Calculated properties

Al2InN4Sc in R-3m (-1.2% biaxial strain in the (0001) plane) was studied in HSE06, where its computed smallest direct gap equals 3.523 eV. Experiment gives As4GaIn3 (alloy, F-43m) a band gap of 0.57 eV (13 K, photoluminescence). Within HSE06, As4GaIn3 in P-4m2 is found to have a computed smallest direct gap of 0.468 eV. Within r2SCANh, IO4Sb3 in P4/mmm is found to have a computed smallest direct gap of 2.124 eV. CaGe3S4 in Pm (+2.4% biaxial strain in the (010) plane, other dimensions held) was studied in evGW0@r2SCAN, where its computed smallest direct gap equals 1.239 eV. Lu3O7Ta in C2221 was studied in HSE06, where its computed smallest direct gap equals 5.300 eV. K2P2Si in Ibam was studied in r2SCAN+D3(BJ), where its computed smallest direct gap equals 2.048 eV. MgCdSSe in P3m1 (at 2 GPa) was studied in PBEsol, where its computed smallest direct gap equals 1.304 eV. H4La4S2SeTe in C2/m (-1.5% biaxial strain in the (010) plane) was studied in r2SCAN+D4, where its computed smallest direct gap equals 2.415 eV. Within HISS, Ge5Si in P-4m2 is found to have a computed smallest direct gap of 1.141 eV. AlAs4BGa2 in R3m was studied in TASK, where its computed smallest direct gap equals 0.628 eV. As measured, Mg2SiO4 (forsterite, Pnma) has a band gap of 8.4 eV (single crystal). Within DD-r2SCANH, Mg2SiO4 (dimagnesium silicate) in P-3m1 is found to have a computed smallest direct gap of 8.989 eV. Within revM06, BiGaO3 in Cm (+2% biaxial strain in the (001) plane, other dimensions held) is found to have a computed smallest direct gap of 6.218 eV. CdK2O4Pb in P2/m was studied in HSE06, where its computed smallest direct gap equals 2.373 eV. SnGeO4 in Cmmm (-1.5% biaxial strain in the (001) plane) was studied in HSE06, where its computed smallest direct gap equals 3.122 eV. Within PBEsol+D3, Mg2Zn3STe4 in R3m is found to have a computed smallest direct gap of 1.323 eV. Within PBEsol, BaBrClH in Pm (-0.5% biaxial strain in the (001) plane) (remark: doubtful: the cell may not be fully relaxed) is found to have a computed smallest direct gap of 5.014 eV. Lu2S2Se in Immm was studied in HSE06, where its computed smallest direct gap equals 3.256 eV. KN3 (potassium azide) in R-3m was studied in LDA, where its computed smallest direct gap equals 4.416 eV. CoH6La in R-3m was studied in HSE06, where its computed smallest direct gap equals 3.437 eV. AlN3Sc2 in I4/mmm (+2% biaxial strain in the (001) plane, other dimensions held) was studied in HSE06, where its computed smallest direct gap equals 1.532 eV, its ΔE vs. the undeformed cell equals 12.22 meV/atom and its direction-averaged in-plane stress σ_ip (positive for tension) equals 9.105 GPa. Within HSE06, BaCdOPo in P63mc (+2.25% biaxial strain in the (10-10) plane, other dimensions held) is found to have a computed smallest direct gap of 1.335 eV. AcCsSe2 in P63/mmc (+0.8% biaxial strain in the (11-20) plane) was studied in PBE0, where its computed smallest direct gap equals 4.163 eV. Experiment gives BP (F-43m) a smallest direct gap of 4.25 eV (film, photo- and electroreflectance). Within DD-r2SCANH, wurtzite BP in P63mc (+2.25% biaxial strain in the (11-20) plane, other dimensions held) is found to have a computed smallest direct gap of 3.340 eV. Within HSE06+D3, CsH2I in Pmmn is found to have a computed smallest direct gap of 5.530 eV.